Simulation summary

Crystal, Symmetry, System, Theory, Volume [Å³/atom], observed
AlBNP, "Pmc2₁, no. 26", -1.5% biaxial strain in the (100) plane, SCAN+rVV10, 11.2, -
ZrCu₄Sn, "F-43m, no. 216", -, DFT-PBEsol, 14.5, -
Y₂Pt₂Sn, "Immm, no. 71", -, r2SCAN+rVV10, 21.7, -
Y₃Sb₂Se, "P-3m1, no. 164", -, WC, 27.0, -
Mo₄WRu, "P4/mmm, no. 123", -, DFT (r2SCAN), 15.4, -
MgCd₂HgSSe₃, "Pm, no. 6", -, hybrid DFT (HSE06), 27.5, -
Sc₂ZnGeN₄, "I-4, no. 82", -, hybrid DFT (HSE06), 12.9, -
ScCo₂Zr, "Fm-3m, no. 225", -, PET-OMat-S (machine-learned potential), 15.8, -
In₆LuScO₂, "Fm-3m, no. 225", -, DFT (r2SCAN), 21.2, -
LaRuC₂, "Amm2, no. 38", -, DFT-PBEsol, 14.8, -
B31 NiSi, -, -1% uniaxial strain along [001], AM05, 11.7, unstrained NiSi (Pnma): volume = 12.09 Å³/atom (diffraction)
YAu₂As₂, "P-3m1, no. 164", -, OFR2, 21.1, -
ZrLiSi, "P-6m2, no. 187", -, AM05, 15.7, -
MgLaPtGe2, I-4m2, -, DFT-PBEsol, 19.6, -
Hf2ZrIr6Pt3, C2/m, +0.75% biaxial strain in the (001) plane, DFT-PBEsol, 15.5, -
NbRu2Pt, C2/m, -, HSE03, 14.6, -